First-principles data

At the GGA-PBE level, a free-standing 2D crystal of Sn2PtS3Se3 shows an a-axis lattice constant of 3.738 angstrom, a unit-cell parameter b of 19.32 angstrom and a thickness d from the bottommost to the topmost atom of 3.233 angstrom.
At the r²SCAN level, Br replacing Se (Br(Se)) (site 1 of 2) in trigonal Zn3SSeTe in P3m1 (1 in every 6 substituted) shows a calculated largest energy gap near the Fermi level of 0.862 eV and a calculated energy of the lowest unoccupied state relative to the highest occupied state of 0.000 eV.
According to GGA-PBE, the (11-20) trigonal CdBeSeTe surface in P3m1 (12.5 Å thick film) has an average nearest-neighbor distance of 2.372 angstrom, a film thickness t from the outermost nuclear positions of 11.04 angstrom and a closest atom–atom distance of 2.141 angstrom.
At the GGA-PBEsol level, the (010) surface of FeCu4Al5 in C2/m (4.0 Å film) shows a magnetic moment of 0.1 Bohr magnetons per atom.
According to GGA-PBE, the (010) orthorhombic MoW5 surface in Cmmm (13.5 Å thick film) has a γ_surf of 3.2 J m-2.
At the r²SCAN level, monoclinic Ba3CdFe2O6 in C2/m (remark: doubtful) shows a density of states within about 0.4 eV of the Fermi energy of 0.144 states/eV per atom and a spin polarisation in the vicinity of the Fermi level of -0.32 %.
According to Stillinger-Weber (force field), orthorhombic Cd6S4TeSe in C222 has a transverse acoustic velocity vT in polycrystalline form of 2.562 km s⁻¹ and a Debye temperature from elastic constants of 283.2 K.
At the GGA-PBE level, As replacing S (As(S)) (next to 2 P) in monoclinic AgTePS in Cc (doped with 25% arsenic) shows a calculated energy of the lowest unoccupied state relative to the highest occupied state of 0.000 eV.
At the GGA-PBE level, the (111) cubic copper surface in Fm-3m (4.2 Å thick film) shows an electron work function of 4.7 eV. Experiment gives the (111) surface of Cu (Fm-3m) a work function of 4.94 eV (fcc, (111) face, photoemission spectral width with He I).
At the GGA-PBE level, the (100) orthorhombic TiGaSb surface in Fdd2 (6.7 Å thick film) shows a γ_surf of 1.1 J m-2.
According to MACE-MPA-0 (machine-learned potential), a neutral O monovacancy (V(O)) (site 2 of 8) in monoclinic Mg2GaAl3O8 in Cm (28-atom supercell, elemental reference states) has an E_form of 4.8 eV.
According to r2SCAN+rVV10, a free-standing 2D crystal of tetragonal vanadyl molybdate in P4/n (1 layer thick) has a maximum local spin moment of 0.628 Bohr magnetons.